Simulation summary

* rhenium(IV) fluoride (ReF₄) [I4/mmm]: r²SCAN+rVV10 calculated density 7.29 g/cm3, cohesive energy of the solid 4.48 eV/atom; vs experimental value: ReF4 (tetragonal): density = 7.49 g/cm³ (298 K)
* CCPSe (CuCrP₂Se₆) [R3]: DFT-PBE largest site-resolved magnetic moment 2.74 μB, net magnetization 0.13 T, energetic preference for ferromagnetism over the lowest-lying alternative ordering 0.0 meV per magnetic atom
* Th₃Se₄ [I4̄3d]: DFT-r2SCAN ΔEf -1.79 eV/atom
* PbFCl-type samarium oxide chloride: DFT-PBE mean atomic volume 18.2 A^3/atom; vs experimental value: volume = 17.76 Å³/atom (diffraction)
* ZnBeGe₂N₄ [Pm]: r²SCANh computed band-gap energy 3.20 eV
* Cu₂PdI₄ [P1̄], no spin: HSE06+D3 computed band-gap energy 0.89 eV
* Sr₃Zn₂O₄I₂ [I4/mmm]: r²SCAN+rVV10 magnetic moment 0.00 Bohr magnetons per atom
* Zr₅Cr₅P₅H₃ [Pmmn]: DFT-r2SCAN calculated density 6.06 g/cm3, ΔE vs. competing phases 125 meV/atom, cohesive energy of the solid 4.68 eV/atom, total DOS at the Fermi energy 0.38 per eV per atom
* NaLiPb₂F₆ [Fm3̄m]: DD-r²SCANH with spin-orbit coupling computed band-gap energy 6.13 eV
* Hg2As2PI [C2/c]: DD-RSH-CAM with spin-orbit coupling offset of the lowest direct gap above the band gap calculated with DD-RSH-CAM 0.19 eV
* calcium difluoride (CaF₂) [Fm3̄m]: DFT-PBE magnetic moment 0.00 Bohr magnetons per atom
* CaHgF₄ [I4₁/amd]: DFT-HSE06 computed band-gap energy 4.48 eV
* sulfur(II) bromide (SBr₂) [Aea2]: r²SCAN+D4 computed min. direct gap 1.78 eV
* Zr₂AlSi [P2₁/m], no spin: DFT-r2SCAN ΔEf -0.79 eV/atom
* RbCoBr3 [R-3c]: r²SCAN+rVV10 ΔEf -1.16 eV/atom
* butter of arsenic (AsCl₃) [P2₁2₁2₁]: DFT-HSE06 computed band-gap energy 4.90 eV
* K₂Ti(BO₃)₂ [P3̄m1]: r²SCAN+rVV10 ΔEf -2.71 eV/atom
* Fr₂CuIr(CN)₆ [Fm3̄m]: r²SCAN+rVV10 shear modulus G 2 GPa, Young's modulus 7 GPa
* Li₂MgV₃O₈ [P4₃32]: DFT-r2SCAN (remark: the magnetic order is undecided) largest site-resolved magnetic moment 0.78 μB, net magnetization 0.25 T
* NaMnP [P4/nmm]: DFT-r2SCAN mean atomic volume 18.7 A^3/atom
* Cs₂Ge₅ [P6₃/mmc]: DFT-r2SCAN mean atomic volume 38.7 A^3/atom
* YMgGa [P4/nmm]: DFT-PBE ΔEf -0.44 eV/atom
* NaPd₂H₂ [R3̄m]: DFT-r2SCAN calculated density 7.10 g/cm3, cohesive energy of the solid 2.99 eV/atom, total DOS at the Fermi energy 0.218 per eV per atom
* TcMnAs [Ama2]: DFT-r2SCAN mean atomic volume 14.8 A^3/atom
* Eu2CoSi2O7 [P-421m]: r²SCAN+U computed band-gap energy 0.21 eV
* TlBa₂TaO₆ [R3̄]: DFT-HSE06 computed min. direct gap 4.07 eV
* Ca2Ni3Ge2 [Pmma]: DFT-r2SCAN calculated density 5.35 g/cm3, ΔE vs. competing phases -9 meV/atom, cohesive energy of the solid 4.21 eV/atom, total DOS at the Fermi energy 0.56 per eV per atom
* Ag₂HgGeTe₄ [I4̄]: r²SCAN+rVV10 mean atomic volume 31.7 A^3/atom
* LaCoH3 [Cmcm]: DFT-PBEsol largest site-resolved magnetic moment 0.65 μB, net magnetization 0.00 T, magnitude of the spin polarization at the Fermi level 0.0 %, energetic preference for ferromagnetism over the lowest-lying alternative ordering -34 meV per magnetic atom
* NbCuAlH [P4/nmm]: DFT-r2SCAN magnetic moment 0.00 Bohr magnetons per atom
* Nb5Si3 [I4/mcm]: DFT-r2SCAN mean atomic volume 16.0 A^3/atom; vs experimental value: volume = 15.91 Å³/atom (diffraction)
* sodium carbodiimide (Na₂CN₂) [C2/m]: DFT-PBE magnetic moment 0.00 Bohr magnetons per atom